## tetragonal Al2 Co1 Ni5 [I4/mmm, #139]
PBEsol results
formation energy from the elements: -0.4 eV per atom

## tetragonal Ir1 La1 Si1 [P4/nmm, #129]
vdW-DF-cx results
atomic volume: 21 Å³ per atom
observed: Ir1 La1 Si1 (P213): volume 21.47 Å³/atom (diffraction)